{"formula": "Ru2Ti3", "sg": "I4/mmm, no. 139", "xc": "r2SCAN meta-GGA", "bulk modulus [GPa]": 196}
{"formula": "V3Cr", "sg": "Fm-3m", "xc": "DFT (PBEsol)", "density [g/cm³]": 6.860, "mean distance to the nearest neighbour [Å]": 2.525, "lattice constant a [Å]": 5.832, "mean distance from V to its 8 nearest neighbours [Å]": 2.525, "mean distance from Cr to its 8 nearest neighbours [Å]": 2.525}
{"formula": "half-Heusler NiSnTi", "xc": "DFT (PBEsol)", "formation energy [eV/atom]": -0.59}
{"formula": "Al2InP2Sb", "sg": "I-4m2, no. 119", "xc": "DFT (PBEsol)", "mean electron effective mass [m_e]": 0.19}
{"formula": "Ca2N2Zn", "sg": "I4/mmm, no. 139", "case": "under 8 GPa", "xc": "DFT (PBEsol)", "change in volume [%]": -7.472}
{"formula": "AlIn2N3", "sg": "P-3m1, no. 164", "xc": "DFT (PBEsol)", "shear modulus (Hill average) [GPa]": 117.1, "Young's modulus (Hill average) [GPa]": 294.3, "elastic constant C11 [GPa]": 365.7, "elastic constant C12 [GPa]": 136.5, "elastic constant C13 [GPa]": 96.94}
{"formula": "zinc-blende GeC", "sg": "F-43m", "xc": "DFT-LDA", "bulk modulus [GPa]": 195}
{"formula": "C2K2Pd", "sg": "P-3m1, no. 164", "case": "+1.5% strain applied along the [0001] axis", "xc": "HSE06@PBE", "calculated band gap [eV]": 2.43, "experiment": "C2K2Pd (P-3m1): optical gap 2.55 eV (at the absorption edge's inflection point, at an unstated temperature, by diffuse reflectance, on a powder)"}